Task: estimate the M06-SX result for Mn (Im-3m).
Answer: computed band gap 0.00 eV
In experiments on Mn (β, P4132), the band gap is 0 eV (metallic, no gap).

Q: What does DFT (PBEsol) give for SrLiSbTe3 (P21/m)?
A: The computed band gap is 0.83 eV.

Task: estimate the DFT (PBEsol) result for LaCoPt (Imma).
Answer: volume 20.2 Å³ per atom

Q: What does PBEsol+SOC give for NiAs-type SnCu (remark: doubtful: it includes the strain energy of another functional's geometry)?
A: The formation energy is -0.07 eV per atom.

Task: estimate the DFT (PBEsol) result for LiSmTeSe (R-3m) (2 + 2 superlattice).
Answer: volume 25.7 Å³ per atom

Q: What does r2SCAN meta-GGA give for Pb2CdSnSe2S2 (Pm) (3:3 superlattice)?
A: The volume is 25.9 Å³ per atom.

Task: estimate the SevenNet-l3i5 (machine-learned potential) result for NbCu2 (Fd-3m).
Answer: volume 13.8 Å³ per atom

Task: estimate the PET-OMat-S (machine-learned potential) result for Mn2Co2Pt2AlGa (Pmn21) (2 + 2 superlattice).
Answer: volume 13.4 Å³ per atom

Task: estimate the DFT (PBEsol) result for LaMnGa (P4/nmm).
Answer: volume 21.1 Å³ per atom

Q: What does DFT (PBEsol) give for CoNi (P4/mmm) (3:3 superlattice)?
A: The magnetic moment is 1.09 μB per atom.
In experiments on Co0.5Ni0.5 (alloy, fcc, Fm-3m), the saturation moment per atom is 1.173 μB (298 K).

Task: estimate the r2SCAN meta-GGA result for Ni2B (I4/mcm).
Answer: volume 8.5 Å³ per atom
In experiments on it, the volume is 8.82 Å³/atom (diffraction).

Q: What does r2SCAN meta-GGA give for Ti2Au (I4/mmm)?
A: The volume is 17.0 Å³ per atom.

Task: estimate the RPA@r2SCAN result for IrSeF (P3m1).
Answer: formation energy -0.70 eV per atom

Task: estimate the DFT (PBEsol) result for KBaSb (P6_3/mmc) (remark: doubtful: the gap is so narrow that the bands may be inverted).
Answer: electron effective mass 0.27 electron masses

Q: What does SG4 give for TaNbS4 (R3m) (1:1 superlattice)?
A: The density of states within about 0.4 eV of the Fermi level is 0.549 states/eV per atom.

Task: estimate the HSE06 hybrid DFT result for MgAl2Se2S2 (C2) (1 + 1 superlattice).
Answer: density 2.992 g/cm³, mean distance to the nearest neighbour 2.326 Å, lattice constant a 7.909 Å, lattice constant b 10.41 Å, lattice constant c 5.598 Å and β of the conventional cell 133.7 °

Task: estimate the DFT (PBEsol) result for CsGeClBr2 (P4mm).
Answer: electron effective mass 0.10 electron masses

Q: What does r2SCAN meta-GGA give for Ru3AsP (P-3m1) (2 + 2 superlattice)?
A: The formation energy is -0.33 eV per atom.

Q: What does MACE-MPA-0 (machine-learned potential) give for BaSrCaMg (Pm) (2:2 superlattice)?
A: The volume is 44.6 Å³ per atom.

Task: estimate the G0W0+BSE result for Na2GeO3 (Cmc21).
Answer: binding energy of the lowest direct exciton 1.131 eV, energy of the lowest bright exciton 5.564 eV and refractive index at 589 nm with excitons 1.629
In experiments on Na2GeO3 (Cmc21), the refractive index is 1.59 (orthorhombic, at 589 nm).

Q: What does DFT (PBEsol) give for CsAlAsH (P3m1)?
A: The elastic constant C33 is 44.92 GPa, the elastic constant C44 is 22.17 GPa, the highest zone-centre vibration of the computed cell is 1636 cm⁻¹, the Poisson's ratio (Hill average) is 0.249, the longitudinal speed of sound in a polycrystal is 3.944 km/s and the transverse speed of sound in a polycrystal is 2.280 km/s.

Task: estimate the DFT (PBEsol) result for Cu3Ag3Al2 (P2_1/m) (2:2 superlattice).
Answer: computed band gap 0.00 eV

Task: estimate the DFT (PBEsol) result for Hf2ZrTaW4Si4 (Amm2) (1:1 superlattice).
Answer: density of states within about 0.4 eV of the Fermi level 0.657 states/eV per atom

Task: estimate the SevenNet-l3i5 (machine-learned potential) result for In2O3 (P-3m1).
Answer: volume 13.2 Å³ per atom
Experimentally, In2O3 (R-3c) has a volume of 12.61 Å³/atom (diffraction).

Task: estimate the r2SCAN meta-GGA result for Sc4Hf2TlIn (P4/mmm) (1:1 superlattice).
Answer: computed band gap 0.00 eV

Q: What does r2SCAN meta-GGA give for Cd2Ga2O5 (R3m)?
A: The volume is 12.7 Å³ per atom.

Task: estimate the SCAN result for Zr2Nb2AlGa (P4mm) (1:1 superlattice).
Answer: volume 19.0 Å³ per atom

Q: What does DFT (PBEsol) give for Ag2AlGaO4 (P-3m1) (3:3 superlattice)?
A: The mean electronic relative permittivity is 6.180 and the long-wavelength refractive index (mean over directions) is 2.486.

Task: estimate the HSE03 result for Sr2Ag2Pd2ZnGe3 (P-4m2) (1:1 superlattice).
Answer: volume 20.9 Å³ per atom

Task: estimate the LDA+U+SOC result for CsTmO2 (R-3m).
Answer: magnetic moment 0.45 μB per atom

Q: What does r2SCAN meta-GGA give for Cu4TiGeS6 (Cm)?
A: The hole mass (harmonic mean over directions) is 0.895 m_e.

Task: estimate the r2SCAN meta-GGA result for Ni3Li (Pm-3m).
Answer: volume 10.6 Å³ per atom